First-principles data

PBEsol run on cubic GaSb (gallium antimonide) in F-43m, no. 216, constrained to the InSb lattice finished: bulk modulus B = 19 GPa; vs measured: unstrained GaSb (zincblende, F-43m): bulk modulus 56 GPa
LDA run on cubic NiS (nickel(II) sulfide) in Fm-3m, no. 225 finished: bulk modulus B = 170 GPa; vs measured: NiS (phase not stated): bulk modulus 156 GPa
MACE-MPA-0 (machine-learned potential) run on rhombohedral ordered InGa0.5Al0.5S3 in R3, no. 146 finished: bulk modulus B = 71 GPa
PET-MAD-S 1.6 (machine-learned potential) run on orthorhombic ordered InP0.25Sb0.75 in Pmm2, no. 25 finished: bulk modulus B = 47 GPa
PET-OMat-S (machine-learned potential) run on hexagonal LiPRu in P-62m, no. 189 finished: bulk modulus B = 135 GPa
PBEsol run on tetragonal ordered Hf0.5Ti0.5N in P4/mmm, no. 123 finished: bulk modulus B = 290 GPa
rigid-ion Morse (force field) run on alpha-Al2O3 in R-3c finished: bulk modulus B = 275 GPa; vs measured: bulk modulus 239 GPa (powder, X-ray diffraction under hydrostatic compression)
PBE run on wurtzite InSb in P63mc, started as wurtzite finished: bulk modulus B = 37 GPa; vs measured: InSb (F-43m): bulk modulus 46.2 GPa
PET-OMat-S (machine-learned potential) run on monoclinic TaW7 in P2/m, no. 10 finished: bulk modulus B = 281 GPa
PBE run on rhombohedral YAlO3 (yttrium orthoaluminate) in R32, no. 155 finished: bulk modulus B = 171 GPa; vs measured: YAlO3 (Pnma): bulk modulus 192 GPa
MACE-MPA-0 (machine-learned potential) run on orthorhombic Sc2SiO5 (scandium oxyorthosilicate) in Cmc21, no. 36 finished: bulk modulus B = 166 GPa
SevenNet-0 (machine-learned potential) run on TaWCN in P3m1 finished: bulk modulus B = 306 GPa